Within MACE-MPA-0 (machine-learned potential), HfRuCuSi2 (space group I-4m2) (+0.75% biaxial strain in the (001) plane) is found to have a volume of 15 Å³ per atom.
Ag₂Al (space group #225) was studied in r2SCAN-L, where its volume equals 19 Å³ per atom.
Mg3ZnTe4 (space group R-3m) was studied in PBEsol, where its volume equals 25 Å³ per atom.
Ca₂SnSe₂S₂ (space group #55) was studied in LDA, where its volume equals 23 Å³ per atom.
Measurements on unstrained TiPdGe (P-62m) find a volume of 15.52 Å³/atom (293 K, diffraction). Within PET-OMat-S (machine-learned potential), half-Heusler TiPdGe (-0.75% biaxial strain parallel to (110)) is found to have a volume of 17 Å³ per atom.
Sc₂TiGeN (space group #123) was studied in r2SCAN, where its volume equals 16 Å³ per atom.
Within Stillinger-Weber (force field), ordered Zn₀.₂₅Cd₀.₂₅Hg₀.₅Se₀.₂₅Te₀.₇₅ (space group #25) is found to have a volume of 31 Å³ per atom.
C₅Si₃ (space group #6) was studied in PBEsol, where its volume equals 9 Å³ per atom.
Experimentally, unstrained GaTe (C2/m) has a volume of 29.94 Å³/atom (diffraction). hexagonal GaTe (space group P63/mmc) (-2.4% uniaxial strain along [1-100]) was studied in HSE06+D3, where its volume equals 31 Å³ per atom.
ordered LaIrGe₀.₅Si₀.₅ (space group #99) was studied in optB88-vdW, where its volume equals 22 Å³ per atom.
Within HSE06, Cu₃VSe₃Te (space group #160) is found to have a volume of 24 Å³ per atom.
Within optB88-vdW, Cd₆HfO₈ (space group #225) is found to have a volume of 14 Å³ per atom.
Within r2SCAN+SOC, SnSi6C (space group Pm) is found to have a volume of 19 Å³ per atom.
Experiment gives CsH (Fm-3m) a volume of 32.40 Å³/atom (diffraction). Within MS1, cesium hydride (space group #160) is found to have a volume of 33 Å³ per atom.
Within HSE06, IrCu2 (space group P-62m) is found to have a volume of 13 Å³ per atom.
Within HISS, In7P2As5 (space group R3m) is found to have a volume of 27 Å³ per atom.